First-principles data

CrNbF6 (space group I4/mmm) (+3% biaxial strain in the (001) plane) was studied in r²SCAN, where its lattice constant a equals 5.823 Å, its lattice constant c equals 8.446 Å, its density equals 3.002 g/cm³, its mean distance to the nearest neighbour equals 2.002 Å, its shortest distance from Nb to its first shell of neighbours equals 1.911 Å and its longest distance from Nb to its first shell of neighbours equals 2.061 Å. In experiments on unstrained CrNbF6 (I4/mmm), a = 5.54, c = 8.453 Å (powder diffraction).
Within GGA-PBEsol, ordered PbHf₀.₅Zr₀.₅O₃ (space group R3m) (-0.5% uniaxial strain along [11-20]) is found to have a lattice constant a of 5.842 Å, a lattice constant c of 14.55 Å, a density of 9.068 g/cm³, a mean distance to the nearest neighbour of 2.107 Å, a shortest distance from Zr to its first shell of neighbours of 2.031 Å and a longest distance from Zr to its first shell of neighbours of 2.171 Å.